DFT results

2H-Te2W (uniaxial strain ∥ [0001]: -1.6%) was studied in r2SCAN+rVV10, where its cell volume per atom equals 25.3 Å3/atom.

PtTe5 (P2/m) was studied in DFT-r2SCAN, where its cell volume per atom equals 30.1 Å3/atom.

Within PET-OMat-S (machine-learned potential), RbS2Sc (P6_3/mmc) is found to have a cell volume per atom of 24.6 Å3/atom. Experimentally, RbS2Sc (R-3m) has a volume of 23.98 Å³/atom (293 K, diffraction).

Within DFT-PBEsol, anduoite (As2Ru) (uniaxial strain ∥ [001]: +1%) is found to have a cell volume per atom of 16.7 Å3/atom. When unstrained As2Ru (Pnnm) is measured, the volume is 16.61 Å³/atom (diffraction).

full-Heusler AlCo2Fe (uniaxial strain ∥ [001]: -2.4%) was studied in EAM (force field), where its cell volume per atom equals 12.1 Å3/atom.

Within PET-MAD-S 1.6 (machine-learned potential), Nb2InC (R3m) is found to have a cell volume per atom of 15.8 Å3/atom.

CuLa3Se7Sn (P6_3) (+1.2% isotropic strain within the (0001) plane) was studied in MACE-MPA-0 (machine-learned potential), where its cell volume per atom equals 27.1 Å3/atom.

GaHf3Ni2 (P4/mmm) was studied in DFT-r2SCAN, where its cell volume per atom equals 16.6 Å3/atom.

Within optB86b-vdW, AlAs4GaInV (Pm) is found to have a cell volume per atom of 24.5 Å3/atom.

Within r2SCAN+rVV10, Ge4Ni2Pd (R-3m) (+1.5% isotropic strain within the (0001) plane) is found to have a cell volume per atom of 15.3 Å3/atom.

CdLi2SeSiTe3 (Cm) was studied in r2SCAN+rVV10+SOC, where its cell volume per atom equals 28.2 Å3/atom.

As3Cd2P (C2) was studied in DFT-PBEsol, where its cell volume per atom equals 23.9 Å3/atom.

Na2ScO6Cl (R-3) was studied in sX-LDA, where its cell volume per atom equals 9.4 Å3/atom.

In2O5Si (Cmcm) was studied in DFT-r2SCAN, where its cell volume per atom equals 12.1 Å3/atom.

In4NSb2As (Pm) was studied in DFT-PBEsol, where its cell volume per atom equals 27.0 Å3/atom.

Within r2SCAN+D4, Cd4SSe2Te (P-4m2) is found to have a cell volume per atom of 29.1 Å3/atom.

Sr3GeO5 (P-43m) was studied in HSE12, where its cell volume per atom equals 16.5 Å3/atom.

MoVW2 (F-43m) was studied in DFT (LDA), where its cell volume per atom equals 14.6 Å3/atom.

Within DFT-HSE06, AlSnTa (Imma) is found to have a cell volume per atom of 22.5 Å3/atom.

Mg3HgS4 (P-43m) (-2.25% uniaxial strain along [001]) was studied in PET-OMAD-S (machine-learned potential), where its cell volume per atom equals 23.1 Å3/atom.

Si (Ia-3) (+0.5% isotropic strain within the (110) plane) was studied in DFT-PBEsol, where its cell volume per atom equals 18.2 Å3/atom. Experimentally, unstrained Si (Ia-3) has a volume of 18.26 Å³/atom (diffraction).

Within DFT-HSE06, Rb2InBi (Cmcm) is found to have a cell volume per atom of 43.0 Å3/atom.

Within DFT-PBEsol, AsBaRu (P4/nmm) (-2% isotropic strain within the (001) plane) is found to have a cell volume per atom of 27.1 Å3/atom.

PbSSe4Zn4 (R3m) was studied in vdW-DF3-opt1, where its cell volume per atom equals 24.2 Å3/atom.